{"compound": "β-vanadium pentoxide", "space_group": "P2₁/m, no. 11", "system": "freestanding sheet, 2 layers", "experiment": "bulk V2O5 (Pmmn): smallest direct gap = 2.3 eV (powder, diffuse reflectance)", "method": "HSEsol", "calculated smallest direct gap [eV]": 3.186}
{"compound": "HfSnO₄", "space_group": "P2₁2₁2, no. 18", "method": "DFT-PBEsol", "mean electronic relative permittivity": 4.684, "long-wavelength refractive index (mean over directions)": 2.164}
{"compound": "Na₂BrF", "space_group": "P4/mmm, no. 123", "method": "HSE06@PBE", "calculated band gap [eV]": 5.82}
{"compound": "SiP (silicon phosphide)", "system": "freestanding sheet", "method": "DFT-PBEsol", "electron affinity [eV]": 4.00}
{"compound": "MnCoB₂", "space_group": "Pmc2₁, no. 26", "method": "DFT-PBE", "remark": "doubtful: it includes the strain energy of another functional's geometry", "energy of mixing from CoB and MnB in the Pnma structure [meV/atom]": 52.78}
{"compound": "Al₂In₃GaN₆", "space_group": "Cm, no. 8", "method": "LAK", "remark": "doubtful: it includes the strain energy of another functional's geometry", "energy of mixing from Al5GaN6 and In5GaN6 in the P31m structure [meV/atom]": 32.75}
{"compound": "ordered Sn₀.₅Ge₀.₅", "space_group": "R-3m, no. 166", "system": "(11-20) face, 8.8 Å film, hydrogen-capped", "method": "DFT-r2SCAN", "ionization potential [eV]": 4.66}
{"compound": "MoPt2-type VPt₂", "system": "(001) face, 16.8 Å film", "method": "PET-OMat-S (machine-learned potential)", "surface energy [J/m²]": 2.05}
{"compound": "PbSb2Te4", "system": "sheet", "method": "DFT-PBEsol", "lattice constant a [Å]": 4.305, "height between the outermost atoms [Å]": 11.11}
{"compound": "BiSb₃Te₆", "space_group": "Cm, no. 8", "system": "freestanding sheet, 2 layers", "method": "PBE+D3(BJ)", "electron affinity [eV]": 4.30}
{"compound": "TaNb2N3", "space_group": "P-6m2", "system": "neutral Nb-on-Ta antisite, 24-atom cell", "method": "DFT (LDA)", "mean outward shift of the defect site's first shell of neighbours [Å]": 0.008, "largest shift of a host atom [Å]": 0.009}
{"compound": "MgMnN₂", "space_group": "I-42d, no. 122", "system": "substitutional Li impurity at the Mg site, 25% Li", "method": "DFT-PBEsol", "remark": "doubtful", "lattice constant a [Å]": 4.519, "lattice constant c [Å]": 8.516, "mean distance from the doped site to its 4 nearest neighbours [Å]": 2.105, "change in volume per atom [%]": -1.227}